Crystal & Space group & System & Method & Remark & IP [eV] & lab value \\
\hline
SnPtS4 & P2/m & sheet, 1 layer & rev-vdW-DF2 & - & 6.36 & - \\
WMoSe$_4$ & No. 51 & two-dimensional crystal, 1L nanosheet & r²SCAN+rVV10 & - & 5.42 & - \\
Ba2CaMoO6 & Fm-3m & (110) surface, 11.8 Å film & PBE & - & 4.91 & - \\
InGaAlAs$_3$ & No. 44 & (100) facet, 6.2-Å-thick slab & PBE & - & 4.87 & - \\
ZrSSe & P3m1 & sheet, 5 layers & LDA & doubtful & 5.99 & - \\
SiGe3 & Imm2 & (010) surface, 6.5 Å film, hydrogen-capped & PBEsol & - & 4.51 & - \\
SnGe$_4$Te$_5$ & No. 8 & (010) facet, 6.3-Å-thick slab & PBE & doubtful: the cell's symmetry or starting geometry may have kept it from a lower structure & 4.61 & - \\
monoclinic ZnWO$_4$ & - & (001) facet, 7.4-Å-thick slab & LDA & - & 7.70 & - \\
Y$_2$Hf$_2$O$_7$ & No. 12 & (010) facet, 4.7-Å-thick slab & HSE03 & - & 5.92 & - \\
InP & - & (110) facet, 12.5-Å-thick slab & PBE+D3(BJ) & - & 5.19 & ionisation energy = 5.85 eV ((110) face, photoemission) \\
anosovite-type Ta$_3$N$_5$ & - & (001) facet, 15.4-Å-thick slab & PBEsol & - & 4.77 & Ta3N5 (orthorhombic, Cmcm): ionisation energy = 6.2 eV (nanostructure, UPS) \\
cuprite-type Ag$_2$O & - & (111) facet, 10.7-Å-thick slab & LDA & - & 5.28 & - \\
H$_4$FeMnO$_4$ & No. 10 & two-dimensional crystal, 2-layer-thick film & rVV10 & not the ground state & 1.89 & - \\
LaAgF$_4$ & No. 166 & (11$\bar{2}$0) facet, 4.1-Å-thick slab & PBEsol & - & 6.75 & - \\
GeSb$_2$SeTe$_3$ & No. 160 & two-dimensional crystal, 1L nanosheet & HSEsol & doubtful & 4.57 & - \\
GaAl$_4$P$_5$ & No. 160 & (11$\bar{2}$0) facet, 5.8-Å-thick slab & PBE & - & 5.58 & - \\
HfZrO$_4$ & No. 4 & (001) facet, 15.8-Å-thick slab & PBE & - & 4.51 & - \\
HfGeO4 & I-4m2 & (100) surface, 3.9 Å film & HSE06@PBE & - & 9.12 & - \\
In$_5$As$_3$Sb$_2$ & No. 119 & (100) facet, 4.4-Å-thick slab & LDA & - & 4.87 & - \\
GaAlN$_2$ & No. 31 & (100) facet, 9.5-Å-thick slab & PBEsol+D3 & - & 5.93 & - \\
Sb$_2$Se$_2$Te & - & neutral vacant Se site (3-fold site) in a sheet, with +1.5% equibiaxial in-plane strain applied to a 35-atom cell & revPBE & doubtful & 4.19 & - \\
Cd3SSeTe & Imm2 & (100) surface, 6.6 Å film & PBE0@PBE & - & 6.28 & - \\
Cd3S2Se & Imm2 & (010) surface, 6.3 Å film & TPSS & - & 5.65 & - \\
WS$_2$ & - & neutral S-on-W antisite in a sheet, cell size N$_{atoms}$ = 36 & PBE & - & 5.21 & - \\
In2O3 & - & (0001) film, about 10 Å thick, with Y for the outermost In & RPBE & - & 3.54 & - \\
tetragonal SiS2 & I-42d & (110) surface, 12.0 Å film & PBEsol+D3(BJ) & - & 6.77 & - \\
MgMnS$_2$ & No. 8 & (010) facet, 3.6-Å-thick slab & HSE06 & not the ground state & 5.50 & - \\
ordered GaTe$_{0.25}$Se$_{0.25}$S$_{0.5}$ & Cm, #8 & 2D sheet, thickness 1 layer & PBEsol+D3(BJ) & doubtful & 5.56 & - \\
Cd$_2$SeTe & No. 156 & (11$\bar{2}$0) facet, 8.9-Å-thick slab & HSE06@PBE & - & 6.02 & - \\
In3PAs2 & C2221 & (110) surface, 17.1 Å film & PBEsol & - & 4.89 & - \\
rock salt CdO & - & (001) facet, 18.8-Å-thick slab & r2SCAN & - & 4.98 & - \\
Al$_2$SeS & No. 164 & two-dimensional crystal, 1L nanosheet & r2SCAN & - & 6.30 & - \\